{"compound": "InNbO4", "space_group": "F-43m", "measured": "InNbO4 (P2/c): bulk modulus 179 GPa (powder, synchrotron X-ray diffraction under pressure)", "method": "PBEsol", "incompressibility [GPa]": 75}
{"compound": "Al4PNSb2", "space_group": "#115", "method": "PBEsol", "remark": "without LO-TO splitting", "top zone-centre optical mode [cm⁻¹]": 427}